Zr4HfAlN6 (C2/m) by vdW-DF-C09 -> density of states N(E) averaged over approximately EF ± 0.4 eV 0.274 states/eV per atom
C54 TiSi2 (Fddd) by GGA-PBEsol -> volume 13.8 Å^3/atom [expt.: volume = 14.14 Å³/atom (diffraction)]